Computed values

- Fe2CoNi [P4/mmm], biaxial ε∥ = -1.5%, (110) plane: MACE-MPA-0 (machine-learned potential) average volume per atom 11 Å³ per atom
- KCaNb2O6 [Cmmm]: GGA-PBEsol average volume per atom 13 Å³ per atom
- SnSi7 [P-4m2]: SevenNet-0 (machine-learned potential) average volume per atom 22 Å³ per atom
- Ti2NbRuN4 [P-6m2]: GGA-PBEsol average volume per atom 10 Å³ per atom
- Au2N4TeSe [P-1], 67% unlike-species pairs, P-1 ordering: HSE06+D3 average volume per atom 26 Å³ per atom
- Mn3P [Cmcm]: GGA-PBEsol (remark: not the ground state) average volume per atom 11 Å³ per atom; vs experiment: Mn3P (I-4): volume 12.13 Å³/atom (diffraction)
- Pd9Pb2Ge [P-3m1]: PET-OMat-S (machine-learned potential) average volume per atom 17 Å³ per atom
- layered perovskite distrontium ruthenate, 5 GPa: MS1 average volume per atom 13 Å³ per atom; vs experiment: Sr2RuO4 (I4/mmm) at ambient pressure: volume 13.63 Å³/atom (295 K, diffraction)
- HgBe4S2Te3 [R3m]: GGA-PBEsol average volume per atom 21 Å³ per atom
- CdSn5Te6 [C2/m], +2% biaxial strain in the (001) plane: MACE-MPA-0 (machine-learned potential) average volume per atom 33 Å³ per atom
- C12H10Cl2HgN2O4 [P-1], biaxial ε∥ = -4.5%, (001) plane: r²SCAN+D3(BJ) average volume per atom 10 Å³ per atom; vs experiment: unstrained C12H10Cl2HgN2O4 (P-1): volume 11.63 Å³/atom (298 K, diffraction)
- Mn3GeTe4 [I-42m]: PET-OMat-S (machine-learned potential) (remark: not the ground state) average volume per atom 33 Å³ per atom